First-principles data

MoCo (P4/mmm) (+2% isotropic strain within the (001) plane) was studied in PET-OMat-S (machine-learned potential) (remark: without LO-TO splitting), where its highest optical phonon frequency at Γ equals 213 cm-1.
Within PBEsol, ScTaO4 (scandium orthotantalate) (Cmc21) (remark: doubtful) is found to have an electron effective mass m* of 2.02 m0.
Ba3SrCl4Br4 (I4mm) was studied in PBEsol, where its mean electronic dielectric constant ε∞ equals 3.243, its directionally averaged long-wavelength refractive index equals 1.801 and its birefringence n∥ − n⊥ relative to the optic axis equals -0.009.
RbKSe (Pnma) was studied in r²SCAN+D3(BJ)-ATM, where its mean atomic volume equals 35 Å3/atom.
Within OFR2, MnO (manganous oxide) (Cmc21) is found to have a maximum local spin moment of 4.105 Bohr magnetons. Experiment gives MnO (Fm-3m) an ordered moment of 5 μB (for Mn, neutron diffraction).
Within r2SCAN, CsGaSbH (P3m1) (remark: doubtful: two programs disagree under PBEsol) is found to have a mean electronic dielectric constant ε∞ of 8.314 and a directionally averaged long-wavelength refractive index of 2.884.
Within PET-OMat-S (machine-learned potential), hexagonal Mn3Ge (P63/mmc) (-1.2% isotropic strain within the (11-20) plane) (remark: without LO-TO splitting) is found to have a highest optical phonon frequency at Γ of 322 cm-1.
Within LDA, In3GaSe3S (Cm) (uniaxial strain ∥ [001]: +1.5%, transverse dimensions constant) is found to have an E(ε) − E(0) of 1.477 meV atom⁻¹ and a uniaxial stress (tension positive) of 1.180 GPa.
Within HISS, BeZn3Se4 (P-43m) is found to have a calculated electronic band gap of 3.5 eV.
half-Heusler AuCaBi was studied in MS0, where its calculated electronic band gap equals 0.0 eV.
Within r2SCAN, Mg2Pb3S5 (R-3m) (uniaxial strain ε = +1% along [1-100]) (remark: without LO-TO splitting) is found to have a highest optical phonon frequency at Γ of 323 cm-1.
ErPdSn (P-62m) was studied in r2SCAN, where its density of states within about 0.2 eV of the Fermi energy equals 1.241 states/eV per atom, its spin polarization P close to the Fermi level equals -71.29 % and its maximum local spin moment equals 2.826 Bohr magnetons. In experiments on ErPdSn (Pnma), the ordered moment is 9 μB (for Er, at 1.5 K).
Ag5Sn (R32) was studied in r2SCAN, where its mass density equals 9.987 g/cm3, its nearest-neighbor distance averaged over all atoms equals 2.941 angstrom, its cell parameter a equals 5.114 angstrom, its lattice parameter c equals 14.49 angstrom and its average distance between Ag and its 12 nearest neighbours equals 2.954 angstrom.
Within HSE06, Mg2CdHgTe4 (I-4) is found to have a lowest ω_opt(Γ) (< 0 if imaginary) of 35.81 cm-1.
VReS3Se (P3m1) was studied in r²SCAN+D3(BJ) (remark: doubtful: a missing or small moment may come from starting with too little spin, or none), where its density of states within about 0.2 eV of the Fermi energy equals 0.884 states/eV per atom.
Pt5Sn (P-62m) was studied in PBEsol, where its bulk modulus K equals 245 GPa.
AgYSn2 (P4/mmm) was studied in r2SCAN, where its density of states within about 0.2 eV of the Fermi energy equals 0.414 states/eV per atom.
Pd6Ge2Si (P-62m) was studied in PBEsol (remark: without LO-TO splitting), where its highest optical phonon frequency at Γ equals 366 cm-1.
ZrV2B2 (I4/mmm) was studied in TM, where its E_form equals -0.7 eV/atom.
Within vdW-DF3-opt1, TaW5 (Cmmm) (under 6 GPa pressure) is found to have a density of states within about 0.2 eV of the Fermi energy of 0.389 states/eV per atom.
AlPbO3 (P-31m) was studied in evGW0@r²SCAN, where its calculated lowest direct band-gap energy E_dir equals 1.115 eV.
Within r2SCAN, Fe2Pd3Ni (C2/m) is found to have a lowest ω_opt(Γ) (< 0 if imaginary) of 98.29 cm-1.
Within PET-OMat-S (machine-learned potential), TaTiGe2 (P2/m) is found to have a mean atomic volume of 17 Å3/atom.
CoN (cobalt mononitride) (F-43m) (uniaxial strain ε = -1.5% along [110]) was studied in PBEsol, where its density of states within about 0.2 eV of the Fermi energy equals 0.705 states/eV per atom, its average band velocity magnitude at EF equals 5.032 10⁵ m/s, its E(ε) − E(0) equals 1.080 meV atom⁻¹ and its uniaxial stress (tension positive) equals -2.514 GPa.
Pd2Ag2Al (I4/mmm) was studied in WC, where its mean atomic volume equals 15 Å3/atom.
Within optPBE-vdW, Cs3AuI2 (Immm) is found to have a mean atomic volume of 56 Å3/atom.
Within rev-vdW-DF2, CaAgCdSi2 (I-4m2) is found to have a mean atomic volume of 20 Å3/atom.
Within PBEsol, Hf2Zr3Cu (P4/mmm) is found to have a density of states within about 0.2 eV of the Fermi energy of 1.117 states/eV per atom, a Hill shear modulus of 43.84 GPa, a polycrystalline Young's modulus (Hill) of 115.9 GPa, a c11 of 171.9 GPa, a c12 of 62.64 GPa and a c13 of 90.88 GPa.
PdSn2 (Fm-3m) was studied in PET-OMAD-S (machine-learned potential) (remark: without LO-TO splitting), where its highest optical phonon frequency at Γ equals 137 cm-1.
W2Ti4C5Si (P3m1) was studied in PBEsol (remark: doubtful: the cell is unstable against strain in DFT), where its c11 equals 388.4 GPa, its c12 equals 190.2 GPa, its c13 equals 123.3 GPa, its c33 equals 564.6 GPa and its c44 equals -84.08 GPa.
Within PBEsol, Ag2InGaSSe3 (P1) is found to have a bulk modulus K of 53 GPa.
half-Heusler NaCdAs was studied in LDA, where its mean atomic volume equals 22 Å3/atom. In experiments on NaCdAs (Pnma), the volume is 22.71 Å³/atom (diffraction).